DFT results

Formula & Symmetry & Case & experiment & Functional & Remark & Result \\
\hline
Pt & Fm-3m & - & shear modulus = 61 GPa (fcc, commercial purity), Young's modulus = 168 GPa (293 K), C11 = 346.7 GPa (single crystal, 300 K), C12 = 245.8 GPa (single crystal, 300 K, inelastic X-ray scattering) & DFT (PBE) & - & density of electronic states g(E) within roughly 0.2 eV on either side of the Fermi level 1.875 states/eV per atom; Fermi-surface average of v_F 4.117 10⁵ m/s; isotropic shear modulus μ (Hill approximation) 53.40 GPa; VRH-averaged elastic modulus E 149.5 GPa; elastic constant C11 307.4 GPa; elastic constant C12 220.8 GPa \\
Ge2N2O & Cmc21 & under biaxial strain of +3% in the (001) plane & Ge2N2O (Cmc21): a = 9.312, b = 5.755, c = 5.105 Å (time-of-flight neutron diffraction, on the paper's own axes) & DFT (PBE) & - & unit cell dimension a 9.743 Å; b lattice parameter 6.025 Å; unit-cell edge length c 5.153 Å; density 4.156 g cm⁻³; mean distance to the closest neighbouring atom 1.825 Å; shortest Ge–neighbor distance in the first coordination shell 1.807 Å \\
AuAg2Ga2 & Aea2 & - & - & DFT (PBEsol) & - & density 10.37 g cm⁻³; mean distance to the closest neighbouring atom 2.568 Å; unit cell dimension a 7.106 Å; b lattice parameter 5.587 Å; unit-cell edge length c 8.908 Å; ⟨d_NN⟩ (Ga site, 9-fold coordination) 2.762 Å \\
MoVS4 & P-6m2 & under biaxial strain of +1% in the (0001) plane & - & DFT (PBEsol) & - & calculated band gap 0.00 eV \\
Ca3AsPO8 & R3m & - & - & DFT (PBEsol) & - & calculated band gap 4.40 eV \\
Zn4SeS3 & P-43m & - & - & r2SCAN+D4 & - & static ε_r 8.7 \\
AuAl3 & Fm-3m & - & - & DFT (PBE) & - & average volume per atom 17.3 Å³ per atom \\
AlB5N6 & P3m1 & [1-100] axis strained uniaxially by -1% & - & DFT (PBE) & - & strain energy E_s 1.529 meV per atom; uniaxial stress (+ tensile, − compressive) -6.998 GPa \\
AuTe2I & Pmma & under biaxial strain of -3% in the (010) plane & AuTe2I (Pmma): a = 12.579, b = 4.056, c = 4.741 Å (diffraction, on the paper's own axes) & r2SCAN meta-GGA & - & unit cell dimension a 12.60 Å; b lattice parameter 4.161 Å; unit-cell edge length c 4.661 Å; density 7.870 g cm⁻³; mean distance to the closest neighbouring atom 2.872 Å; shortest Au–neighbor distance in the first coordination shell 2.715 Å \\
Cd2SnSiN4 & Pc & [010]–[001] shear strain: +4.5% & - & r2SCAN+rVV10 & - & effective mass of electrons 0.15 m0 \\
Pb3Sn2O7 & Cmcm & - & - & DFT-LDA & doubtful: it includes the strain energy of another functional's geometry & formation energy per atom -1.60 eV/atom \\
Sr2RuNbO6 & P4/mmm & - & - & MACE-MPA-0 (machine-learned potential) & without LO-TO splitting & ω_max(Γ) 586 cm⁻¹ \\
Y2Ti2O3S3 & P-4m2 & at p = 7.5 GPa & - & DFT (PBEsol) & - & relative volume change -6.426 % \\
MnCoPt3Ni3 & P-4m2 & under biaxial strain of -2.25% in the (001) plane & - & DFT-LDA & - & density of electronic states g(E) within roughly 0.2 eV on either side of the Fermi level 1.414 states/eV per atom; spin polarisation near the Fermi level 44.18 %; maximum atom-resolved spin moment 2.724 Bohr magnetons; strain energy E_s 13.69 meV per atom; average in-plane stress (σ_xx + σ_yy)/2 (tensile > 0) -8.569 GPa \\
NbC & P-6m2 & - & - & PBE+rVV10L & - & density of electronic states g(E) within roughly 0.2 eV on either side of the Fermi level 0.830 states/eV per atom; Fermi-surface average of v_F 3.607 10⁵ m/s \\
Co2Ni2VSi3 & Pm & - & - & DFT (PBE) & - & density of electronic states g(E) within roughly 0.2 eV on either side of the Fermi level 0.505 states/eV per atom \\
Al2PAs & Pmn21 & - & - & DFT-LDA & - & calculated direct band gap 1.247 eV \\
Si2SSe3 & C2 & on the lattice of Ge2SSe3 & - & DFT (PBEsol) & - & effective mass of electrons 0.50 m0 \\
WNb & Cmmm & - & - & WC & - & density of electronic states g(E) within roughly 0.2 eV on either side of the Fermi level 0.602 states/eV per atom; Fermi-surface average of v_F 7.749 10⁵ m/s \\
ZrHfTi2O8 & P-1 & under biaxial strain of +1% in the (001) plane & - & DFT (PBE) & - & calculated band gap 2.16 eV \\
SnGeSiN4 & Pm & under biaxial strain of -1.5% in the (100) plane & - & DFT (PBE) & - & distance from Si to its farthest first-shell neighbor 1.825 Å; strain perpendicular to the (100) plane 1.101 % \\
HfGeO4 & P-4m2 & - & - & GW (G₀W₀@PBE) & - & calculated band gap 1.88 eV \\
VTa2NbO8 & Cmmm & -3% biaxial strain in the (010) plane & - & DFT (PBEsol) & doubtful & strain energy E_s 38.46 meV per atom \\
W4Mo3N7 & P-6m2 & under biaxial strain of -1.2% in the (11-20) plane & - & r2SCAN meta-GGA & - & average volume per atom 10.1 Å³ per atom \\